Computed values

HLE17 run on tetragonal Ti2Mn2VFeAl2 (#115) (remark: doubtful) finished: density of states within about 0.2 eV of the Fermi level = 0.641 states/eV per atom, spin polarisation near the Fermi level = -31.68 %, largest spin moment on one atom = 3.574 μB
MS-B86bl run on BiCoO3 (R3m) finished: largest spin moment on one atom = 0.001 μB; vs observed: BiCoO3 (tetragonal, P4mm): ordered moment 3.24 μB (for Co)
HSE run on rhombohedral SrAsH (#160) finished: calculated band gap = 1.34 eV
sX-LDA run on tetragonal Sn4CdS4Te (#87) finished: calculated band gap = 0.39 eV
GGA-PBEsol run on rock-salt LuBi (Fm-3m) finished: lattice constant a = 6.132 Å, density = 11.06 g/cm³, mean distance to the nearest neighbour = 3.066 Å, shortest distance from Lu to its first shell of neighbours = 3.066 Å, longest distance from Lu to its first shell of neighbours = 3.066 Å; vs observed: a = 6.14 Å (polycrystal, X-ray diffraction)
r²SCAN run on LuAlB2O6 (R-3) finished: volume = 9.5 Å³/atom
LDA run on ilmenite CdSnO3 (#148) (remark: doubtful: it includes the strain energy of another functional's geometry) finished: energy of formation = -1.81 eV/atom
LDA run on Ca2FePbO6 (I4/m) (remark: not the ground state) finished: density of states within about 0.2 eV of the Fermi level = 0.556 states/eV per atom, spin polarisation near the Fermi level = -77.93 %, largest spin moment on one atom = 1.836 μB
LAK run on TiW2Al5 (P4/mmm) (remark: doubtful: it includes the strain energy of another functional's geometry) finished: energy of formation = -0.19 eV/atom
HSE run on HfS (I41md) (remark: doubtful) finished: calculated smallest direct gap = 0.460 eV
GGA-PBEsol run on rhombohedral MgHg3SeTe3 (#160) finished: bulk modulus = 42 GPa
mBEEF run on orthorhombic Ta3Hf2W3 (#71) finished: density of states within about 0.2 eV of the Fermi level = 1.005 states/eV per atom
r²SCAN run on thortveitite-type Sc2Ge2O7, external pressure of 3 GPa finished: volume = 12.3 Å³/atom
MACE-MPA-0 (machine-learned potential) run on Cd2PbS3 (P-3m1) finished: bulk modulus = 64 GPa
M06-SX run on orthorhombic Ba4SSe3 (#65) finished: calculated smallest direct gap = 2.968 eV, hole mass (harmonic mean over directions) = 0.510 m_e
BEEF-vdW run on tetragonal LaMnSiN (#129) finished: net moment = 0.35 μB/atom
r²SCAN+D3(BJ) run on trigonal Ta2W2S7Te (#156) finished: density of states within about 0.4 eV of the Fermi level = 0.343 states/eV per atom
TASK run on monoclinic Li2Sn3GeTe6 (#12) finished: calculated band gap = 0.00 eV
OFR2 run on Ru2B3 (P63/mmc), +3.38% shear strain between [11-20] and [0001] finished: density of states within about 0.2 eV of the Fermi level = 0.204 states/eV per atom
PET-OMat-S (machine-learned potential) run on AuSbSn (R-3m) finished: elastic constant C11 = 77.87 GPa, elastic constant C12 = 50.70 GPa, elastic constant C13 = 36.18 GPa, elastic constant C33 = 34.64 GPa, elastic constant C44 = -6.34 GPa
HSE run on CoWP2 (P63/mmc) finished: calculated band gap = 0.00 eV
WC run on rhombohedral TlCu2InCl6 (#148), -2.25% [11-20] uniaxial strain, lateral dimensions fixed finished: calculated band gap = 1.38 eV
BLYP run on hexagonal FeB2 (#191), cell parameters taken from TaB2 (remark: without LO-TO splitting) finished: top optical phonon = 499 cm-1
TPSS run on cubic Pt2MnGa (#225) finished: volume = 14.7 Å³/atom